LAK gives Pd3Pb [Pm-3m] an enthalpy of formation of -0.25 eV/atom. Measurements on it find a formation enthalpy of -118 kJ/mol, or -0.307 eV per atom (give or take 0.032, by direct synthesis calorimetry).
RPBE predicts that Re2C [P63/mmc, no. 194] has a C33 of 910 GPa, a C44 of 243 GPa and a C66 of 246 GPa.
mBJ gives Tl2Hg3Te4 [C2/c, no. 15] (at the r2SCAN+rVV10 geometry) a computed VBM–CBM gap of 1.14 eV. Experimentally, it has an optical gap of 0.9 eV (at an unstated temperature).
BEEF-vdW predicts that CdCl2-type cobalt chloride has a magnetic moment per atom of 1.00 μ_B/atom.
GGA-PBEsol gives zinc-blende mercury selenide [F-43m, no. 216] (remark: without LO-TO splitting) a maximum zone-center phonon frequency (no LO-TO splitting) of 124 cm-1. Experimentally, it has a highest zone-centre phonon of 133 cm⁻¹ (90 K, Raman scattering).
HSEsol predicts that RbOs2O6 [Fd-3m, no. 227] has a computed minimum vertical gap between the valence and conduction bands of 0.44 eV.
revTPSS predicts that cubic zirconia [Fm-3m, no. 225] has a unit cell dimension a of 5.097 Å. When it is measured, a = 5.09 Å (cubic fluorite, extrapolated to 0 K).
vdW-DF2 gives hexagonal sodium antimonide [P63/mmc, no. 194] a volume per atom of 30.4 Å³/atom. Experimentally, Na3Sb (P63/mmc) has a volume of 29.48 Å³/atom (diffraction).